Q: What does r2SCAN+rVV10 give for AgAsIn2Se2 (I-4m2)?
A: The calculated band gap is 0.0 eV.

Task: estimate the DFT-r2SCAN result for CuIn3P2Te2 (P-4m2).
Answer: bulk modulus 58 GPa

Q: What does DFT-r2SCAN give for a (110)-oriented cubic tin(II) telluride surface?
A: The surface energy is 0.2 J/m².

Task: estimate the DFT-r2SCAN result for a (011)-oriented N5Ti4Y surface (Immm).
Answer: surface energy 1.2 J/m²

Q: What does DFT-r2SCAN give for arsenopyrite (iron arsenic sulfide)?
A: The volume is 14 Å³ per atom.
In the lab, it shows a volume of 14.62 Å³/atom (diffraction).

Task: estimate the PET-MAD, on structures that it relaxed and DFT didn't result for the (10-110) surface of Mg4Ag5In (R-3m) (remark: on (1 0 −1 10), next to Ag and Mg).
Answer: barrier to splitting gaseous H2 by a learned potential, which relaxed the structures 0.54 eV, barrier to splitting adsorbed H2 by a learned potential, which relaxed the structures 0.59 eV and transition-state energy for splitting H2 by a learned potential, which relaxed the structures 0.54 eV

Task: estimate the r2SCAN+rVV10 result for a neutral Cu vacancy in Cu2HgSnTe2Se2 (C2).
Answer: change of the net moment by a vacancy 0.00 μB

Q: What does r2SCAN+rVV10 give for N4YZr3 (Pm-3m)?
A: The bulk modulus is 243 GPa.

Task: estimate the DFT-r2SCAN result for Ru15InB24 (P3m1).
Answer: volume 10 Å³ per atom

Task: estimate the DFT-r2SCAN result for Ba3O11Te4 (P-1).
Answer: net magnetic moment 0.0 μB per atom

Task: estimate the RPBE result for the (10-10) surface of BaPt (P63/mmc).
Answer: adsorption energy of H by RPBE -0.283 eV, adsorption energy of CO by RPBE -1.58 eV and adsorption energy of H less that of CO by RPBE 1.30 eV

Task: estimate the r2SCAN+U+rVV10 result for johannsenite (CaMnO6Si2).
Answer: density 3.59 g/cm³
Experiment gives it a density of 3.56 g/cm³ (johannsenite).